First-principles data

## chalcopyrite copper gallium disulfide
LDA results
enthalpy of formation: -0.75 eV/atom

## beryllium mercury zinc sulfide (BeHgZnS3) (Imm2, no. 44)
GGA-PBEsol results
enthalpy of formation: -0.66 eV/atom

## Mo3SSe5 (P3m1)
LDA results
V/N: 18.9 Å3/atom

## CuAl2-type Ta2Ni (I4/mcm)
EAM (force field) results
V/N: 15.4 Å3/atom
lab value: volume = 15.55 Å³/atom (diffraction)

## Y2MoO2 (I4/mmm)
r²SCAN results
remark: not the ground state
magnetic moment: 0.80 μ_B/atom

## BiSbO4 (P1)
GGA-PBEsol results
G_VRH: 51.27 GPa
Hill Young's modulus EH: 127.4 GPa
maximum phonon frequency at Γ (simulation cell): 699.2 cm-1
mixing energy relative to BiO2 and SbO2 in the C2/c structure: -2.809 meV atom⁻¹
νH: 0.242
aggregate compressional wave velocity VP: 4.309 km s⁻¹

## RbBTiO4 (F-43m, no. 216)
GGA-PBEsol results
enthalpy of formation: -2.72 eV/atom

## B1 titanium monocarbide
AM05 results
density of states N(E) averaged over approximately EF ± 0.2 eV: 0.149 states/eV per atom
direction-averaged ωp: 3.579 eV
orientationally averaged ρλ figure of merit: 23.82 10⁻¹⁶ Ω m²

## Pb3Si5 (R3m)
HSE results
V/N: 26.9 Å3/atom

## CrRu5 (Cmmm)
PET-OMat-S (machine-learned potential) results
V/N: 13.5 Å3/atom

## Mg2Pd2Al (Immm), +1.5% uniaxial strain along [001], other dimensions held
GGA-PBEsol results
density of states N(E) averaged over approximately EF ± 0.2 eV: 0.380 states/eV per atom
strain energy Es: 1.230 meV atom⁻¹
uniaxial stress (+ tensile, − compressive): 1.562 GPa

## M-yttrium orthotantalate (C2/c, no. 15)
PET-OMAD-S (machine-learned potential) results
K0: 159 GPa

## BiAsO4 (I41/a), -1.5% biaxial strain in the (110) plane
HSE06+BSE results
n(589 nm) with excitonic effects: 2.433
lab value: unstrained BiAsO4 (β, I41/a): refractive index = 2.2 (at 589 nm, only one index listed)

## Cd2MgSSe2 (P3m1, no. 156)
LAK results
remark: doubtful: it includes the strain energy of another functional's geometry
enthalpy of formation: -0.92 eV/atom

## NaBiSeTe (R3m)
rSCAN results
calculated min. direct gap: 1.688 eV

## silver indium ruthenium hydride (AgInRuH6) (P312, no. 149)
RPA@r2SCAN results
enthalpy of formation: 0.19 eV/atom

## YRhH6 (R-3m)
r²SCAN results
elastic modulus C13: 45.49 GPa
elastic modulus C33: 135.6 GPa
elastic modulus C44: 37.70 GPa
νH: 0.254
aggregate compressional wave velocity VP: 5.410 km s⁻¹
transverse acoustic velocity vT in polycrystalline form: 3.108 km s⁻¹

## nickel platinum silicide (NiPt3Si8) (Pm-3m, no. 221)
PET-OMAD-S (machine-learned potential) results
K0: 151 GPa

## Al2Ga2PAs3 (Fmm2, no. 42), biaxially strained by +1.5% in the (001) plane
r2SCAN+D4 results
lowest optical phonon frequency at Γ (imaginary shown as negative): 98.13 cm-1
ε∞ (isotropic average): 9.422
long-wavelength index of refraction (isotropic average): 3.070

## yttrium zinc phosphide (YZnP) (P-6m2, no. 187)
HISS results
V/N: 18.3 Å3/atom

## Na2SiSeO6 (R3, no. 146), ε_biax = +2.25% in the (11-20) plane, all other strains zero
r²SCAN results
strain energy Es: 8.073 meV atom⁻¹
mean biaxial stress (tension positive): 5.155 GPa

## strontium calcium oxide (SrCa2O3) (P-3m1, no. 164)
PET-OMat-S+D3(BJ) (machine-learned potential) results
G_VRH: 69.87 GPa
Hill Young's modulus EH: 170.5 GPa
elastic modulus C11: 189.4 GPa
elastic modulus C12: 56.21 GPa
elastic modulus C13: 57.07 GPa
elastic modulus C33: 194.2 GPa

## Cd2Zn2SSe2Te (Cm, no. 8)
optB88-vdW results
remark: doubtful
directional harmonic mean hole mass ⟨1/mh*⟩⁻¹: 0.210 m_e

## strontium hafnium sulfide (Sr2HfS4) (Pbam, no. 55)
r²SCAN results
V/N: 25.0 Å3/atom

## Hf-Ga-Zn compound Hf2GaZn3 (R-3m, no. 166)
PET-OMAD-S (machine-learned potential) results
remark: without LO-TO splitting
ω_max(Γ): 292 cm-1

## Ga-In-Bi compound GaInBi2 (R3m, no. 160)
HSE results
lowest optical phonon frequency at Γ (imaginary shown as negative): 28.22 cm-1

## Au2SbAsS4 (P1, no. 1), biaxially strained by -3% in the (010) plane
r²SCAN results
strain energy Es: 4.328 meV atom⁻¹
mean biaxial stress (tension positive): -0.909 GPa

## Ta-Mo-Zn compound TaMoZn4 (F-43m, no. 216), at the lattice parameters of ZrMoZn4
AM05 results
density of states N(E) averaged over approximately EF ± 0.2 eV: 0.452 states/eV per atom

## Ga3PSb2 (P3m1), at 0.5 GPa
HSE results
density of states N(E) averaged over approximately EF ± 0.2 eV: 0.018 states/eV per atom

## AlNaPH (P63mc, no. 186), pressure: 10 GPa
r2SCAN0 results
calculated bandgap energy: 3.60 eV

## W2ZrS2Se4 (P-3m1, no. 164)
rVV10 results
K0: 43 GPa

## LiBa2CuP2 (P-6m2)
GGA-PBEsol results
remark: doubtful: the gap is so narrow that the bands may be inverted
conduction-band effective mass: 0.47 m_e